Computed values

formula; symmetry; expt.; theory; mean atomic volume [Å³/atom]
rock-salt potassium hydride; -; volume = 23.15 Å³/atom (diffraction); DFT (PBE); 23.1
NaCl-type calcium monoselenide; -; -; DFT-LDA; 24.4
In2PSb; R-3m; -; DFT (PBEsol); 23.8
NaCl-type lanthanum monoselenide; -; volume = 27.65 Å³/atom (diffraction); MACE-MPA-0 (machine-learned potential); 28.4